DFT results

We ran r2SCAN meta-GGA on Rb2NpF8 (I4/mmm, no. 139) and found that its V/N is 22 Å3/atom.
When Pb3(CO3)2(OH)2 (C2, no. 5) is calculated with r2SCAN+rVV10, the V/N is 12 Å3/atom.
When K2FeCuSb2 (P-4m2, no. 115) is calculated with r2SCAN meta-GGA, the V/N is 27 Å3/atom.
When WMn4B5 (I41/a) is calculated with r2SCAN meta-GGA, the V/N is 9 Å3/atom.
We ran r2SCAN+rVV10 on KBaBi (P-62m, no. 189) and found that its V/N is 42 Å3/atom.
We ran r2SCAN meta-GGA on TiCrB4 (Pmma) and found that its V/N is 8 Å3/atom.
We ran r2SCANh on tetragonal LaOCl (P4/nmm) and found that its V/N is 20 Å3/atom. Experiment gives it a volume of 19.47 Å³/atom (293 K, diffraction).
We ran r2SCAN meta-GGA on Mg5Ag (P-6m2, no. 187) and found that its V/N is 21 Å3/atom.